Computed values

Cd3ZnS3Te (P3m1, No. 156) was studied in HISS, where its computed band gap equals 0.98 eV. Within hybrid DFT (HSE06), Al3N2As (P6_3mc, No. 186) (at the lattice parameters of Ga3N2As) is found to have a computed band gap of 0.00 eV. Within HISS, LiCu6Ge (P-6m2) (on the lattice of PdCu6Ge) is found to have a computed band gap of 0.00 eV. Within hybrid DFT (HSE06), TiFe3Al2 (P4/mmm, No. 123) is found to have a computed band gap of 0.00 eV. Pt2SSeTe2 (Cm, No. 8) was studied in r2SCAN+rVV10, where its computed band gap equals 0.00 eV. PtCdAgZn (P4mm) was studied in hybrid DFT (HSE06) (remark: doubtful: it relaxed to a cell whose proportions differ from the given one's by over 8%), where its computed band gap equals 0.00 eV. Within HISS, Pb5SSe3Te (I4mm, No. 107) is found to have a computed band gap of 0.88 eV. CdSnGe2O6 (R3, No. 146) was studied in rVV10 (remark: doubtful: it relaxed to a cell whose proportions differ from the given one's by over 8%), where its computed band gap equals 1.51 eV. Within OFR2, YPd2Ge2 (I4/mmm) is found to have a computed band gap of 0.00 eV. magnesium telluride (MgTe) (F-43m, No. 216) (+2.4% strain along [001], no Poisson relaxation) was studied in hybrid DFT (HSE06), where its computed band gap equals 3.11 eV. When unstrained MgTe (F-43m) is measured, the band gap is 3.6 eV. Within DFT (PBEsol), cubic calcium hexafluorozirconate (Fm-3m, No. 225) ((001) biaxial strain, ε = +0.8%) is found to have a computed band gap of 6.95 eV. CuHg2GaTe4 (I-4, No. 82) was studied in DFT (r2SCAN) (remark: doubtful: the gap is so narrow that the bands may be crossed or inverted), where its computed band gap equals 0.03 eV. Sc2RuCd2 (I4/mmm, No. 139) (at the lattice parameters of Sc2RuZn2) was studied in DFT (r2SCAN), where its computed band gap equals 0.00 eV. Within hybrid DFT (HSE06), AgLiSn2Br6 (R3, No. 146) is found to have a computed band gap of 3.57 eV. SrNiSO6 (P312) was studied in r2SCAN+rVV10, where its computed band gap equals 1.64 eV. Rb2InBiBr4Cl2 (P1, No. 1) was studied in hybrid DFT (HSE06), where its computed band gap equals 2.34 eV.